DFT results

* germanium (dopant: gallium, concentration: 10^20.12 atoms/cm³, growth temperature: 600 °C): HSE (25% exact exchange in Si, 33% in Ge) defect energies in mass action log₁₀ of the hole density in cm⁻³ 20.12, supersaturation Δμ -0.202 eV
* PtLi2Si3 (space group No. 166): r2SCAN average volume per atom 15 Å3/atom
* 200 nm grain size Cu–0.1% Zr with Σ5(310) CSL boundaries: PBE activation and segregation energies in a Korhonen-type stress, solute and void model log10 hours to failure 6.40
* Ni4MgLa (space group No. 216): LDA spin-fluctuation contribution μs to the electron-electron repulsion 0.39
* Pt3NaB (space group No. 221): r2SCAN+rVV10 net magnetic moment μ 0.0 Bohr magnetons per atom
* LiInF4 (space group Pbcn): r2SCAN+rVV10 average volume per atom 11 Å3/atom; vs measured: volume = 11.54 Å³/atom (diffraction)
* PtZrGe (space group No. 216): r2SCAN+rVV10 crystallographic density Dx 10.24 g cm⁻³, decomposition energy (negative if stable) -189 meV atom⁻¹, energy of cohesion 6.50 eV atom⁻¹
* Sc2SeS2 (space group No. 12): r2SCAN+D4 average volume per atom 22 Å3/atom
* ScPd (space group Pm-3m): r2SCAN crystallographic density Dx 7.03 g cm⁻³, decomposition energy (negative if stable) -66 meV atom⁻¹, energy of cohesion 4.97 eV atom⁻¹, density of states at the Fermi energy 0.60 per eV per atom
* LuNiSi3 (space group I4mm): r2SCAN crystallographic density Dx 6.94 g cm⁻³, decomposition energy (negative if stable) 139 meV atom⁻¹, energy of cohesion 5.13 eV atom⁻¹, density of states at the Fermi energy 0.23 per eV per atom
* In2PdLa (space group No. 63): r2SCAN calculated energy gap 0.0 eV
* (10-14)-oriented CuBa2O2Br surface (space group No. 166): r2SCAN+rVV10 surface energy σ 0.5 J/m^2
* RhTeI (space group No. 12): r2SCAN+rVV10 crystallographic density Dx 7.09 g cm⁻³, decomposition energy (negative if stable) -12 meV atom⁻¹, energy of cohesion 3.68 eV atom⁻¹
* ThLa2Si4 (space group No. 191): r2SCAN+rVV10 crystallographic density Dx 6.01 g cm⁻³, energy of cohesion 5.44 eV atom⁻¹, density of states at the Fermi energy 0.88 per eV per atom
* half-Heusler BiAuCa: PBE enthalpy of formation -0.7 eV atom⁻¹
* Ti2LiS4 (space group No. 156): r2SCAN+rVV10 sliding energy barrier 1.05 meV/Å^2, sliding energy barrier (higher value if there are two interlayer gaps) 1.05 meV/Å^2
* TiNF (space group No. 166): r2SCAN+D4 average volume per atom 10 Å3/atom
* Mn4Cu3As4 (space group I-42m): r2SCAN largest atomic magnetic moment 3.95 μ_B, magnetic polarization J 0.00 T, spin polarization ratio at the Fermi energy (absolute value) 0.0 %, energy advantage of parallel spin alignment over the best alternative arrangement -173 meV per magnetic atom
* (110)-oriented SnHfPbO6 surface (space group No. 102): HSE06, with the vacuum from r2SCAN+rVV10 IP (HSE06) 8.84 eV, EA (HSE06, most stable surface) 5.70 eV
* half-Heusler NiZrSi, He in an interstitial position (He_i): r2SCAN binding energy (BE) of one additional He atom -1.72 eV, ΔV on adding one He atom 3.6 Å³, ΔM_tot of the cell on adding one He atom 0.00 μ_B
* LiRbO (space group No. 129): optB86b-vdW enthalpy of formation -1.5 eV atom⁻¹
* surface of HO–Si(O)(O)–O–Si–OH dimer units strained to ε = +1%: PBE strain and crowding energy E_strain+crowding -0.26 eV per dimer, electron removal energy 4.91 eV
* (11-20)-oriented CuZr5Sb3 surface (space group No. 193): r2SCAN WF 4.0 eV
* Be2PoTe (space group No. 122): r2SCAN+rVV10 net magnetic moment μ 0.0 Bohr magnetons per atom